Simulation summary

compound & symmetry & case & method & result & expt. \\
\hline
rhombohedral Zn5S3Se2 & R3m, No. 160 & at a pressure of 3 GPa & DFT (PBEsol) & m_e* 0.15 m0 & - \\
wolframite-type TaScO4 & - & - & HSE06 hybrid DFT & calculated smallest valence-to-conduction band gap at the same k-point 5.834 eV & - \\
monoclinic GeSi2N4 & Pm, No. 6 & -3% strain applied along the [010] axis & DFT (PBEsol) & maximum distance from Si to its first-shell neighbors 1.756 angstrom; average lateral strain 0.581 % & - \\
tetragonal yttrium samarium copper oxide (YSmCuO4) & I4mm, No. 107 & - & DFT (PBE) & cell volume per atom 12.9 Å3/atom & - \\
monoclinic indium aluminum phosphide (In5AlP6) & Cm, No. 8 & - & SevenNet-0 (machine-learned potential) & Debye temperature Θ_D from the average sound velocity 294.6 K & - \\
monoclinic palladium bromide (PdBr2) & C2/c, No. 15 & +1.2% [001]/[010] shear strain & PBE+D3(BJ) & hole effective mass m_h* harmonically averaged over directions 1.626 m0; energy difference ΔE with respect to the unstrained lattice 0.053 meV per atom; τ_shear 0.053 GPa & - \\
CaPdF6 & R-3 & - & PW91 & E_form -2.32 eV/atom & - \\
Sr2Hf2O5Te & I422 & - & DFT (PBEsol) & cell volume per atom 16.4 Å3/atom & - \\
trigonal GeSi7C8 & P3m1, No. 156 & -1.5% strain applied along the [0001] axis & DFT (PBE) & calculated smallest valence-to-conduction band gap at the same k-point 3.308 eV & - \\
rhombohedral lanthanum iron aluminum oxide (La2FeAlO6) & R-3, No. 148 & +1.6% (0001) biaxial strain & PET-OMat-S (machine-learned potential) & cell volume per atom 11.9 Å3/atom & - \\
orthorhombic tin oxide (SnO) & Cmc2_1, No. 36 & - & rev-vdW-DF2 & unit-cell edge length a 4.599 angstrom; b lattice parameter 5.150 angstrom; cell length c 12.12 angstrom; mass density 6.231 g cm⁻³; average nearest-neighbor distance 2.162 angstrom; shortest distance between tin and a neighbouring atom 2.161 angstrom & a = 5, b = 5.72, c = 11.12 Å (diffraction, on the paper's own axes); SnO (P4/nmm): density = 6.45 g/cm³ (given as specific gravity) \\
monoclinic tin tungsten oxide (SnWO5) & Cc, No. 9 & - & HSE06@PBE & calculated smallest valence-to-conduction band gap at the same k-point 3.518 eV & - \\
monoclinic SnZrS2Se2 & Cm, No. 8 & -1.2% (100) biaxial strain & DFT-LDA & cell volume per atom 22.8 Å3/atom & - \\
MgZn2Se3 & P3m1 & - & MACE-MPA-0 (machine-learned potential) & compression modulus 52 GPa & - \\
rhombohedral nickel sulfide (NiS) & R-3m, No. 166 & - & MACE-MPA-0 (machine-learned potential) & cell volume per atom 13.3 Å3/atom & NiS (R3m): volume = 14.02 Å³/atom (diffraction) \\
monoclinic Sn2GeSiO8 & Pm, No. 6 & +0.75% (001) biaxial strain & revTPSS & hole effective mass m_h* harmonically averaged over directions 1.484 m0 & - \\
monoclinic TlNaSb2Se4 & C2/m, No. 12 & - & DFT (PBEsol) & lowest zone-center optical phonon frequency (negative if imaginary) 47.29 cm⁻¹ & - \\
tin selenide (SnSe2) & - & two-dimensional (2D) nanosheet & DFT (PBE) & unit-cell edge length a 3.869 angstrom; average nearest-neighbor distance 2.746 angstrom; height difference Δz between the highest and lowest atoms 3.192 angstrom; shortest bond length from Sn to its first coordination sphere 2.746 angstrom; maximum distance from Sn to its first-shell neighbors 2.746 angstrom & - \\
tetragonal barium cobalt fluoride (BaCo2F8) & I4/mmm, No. 139 & - & PBE+U & calculated E_g sampled on the k-grid (possibly larger than the full-zone gap, set to 0 when less than 0.1 eV) 1.73 eV & - \\
hexagonal TiRuBi intermetallic & P-62m, No. 189 & at a pressure of 2 GPa & PET-OMAD-S (machine-learned potential) & cell volume per atom 18.1 Å3/atom & - \\
cubic hafnium tantalum carbide (HfTa3C4) & Pm-3m, No. 221 & at a pressure of 2.5 GPa & r2SCAN meta-GGA & lowest zone-center optical phonon frequency (negative if imaginary) 151.5 cm⁻¹ & - \\
trigonal gallium aluminum nitride (GaAlN2) & P3m1, No. 156 & +2% strain applied along the [0001] axis & MS2 & m_e* 0.22 m0 & - \\
cubic Laves phase Mn2Zr & - & ISPIN = 1 & AM05 & calculated band gap 0.00 eV & - \\
trigonal Cd3Se2Te & P3m1, No. 156 & +2.4% [1-100]/[11-20] shear strain & DFT (PBE) & average nearest-neighbor distance 2.711 angstrom; shortest bond length from Te to its first coordination sphere 2.815 angstrom; maximum distance from Te to its first-shell neighbors 2.867 angstrom & - \\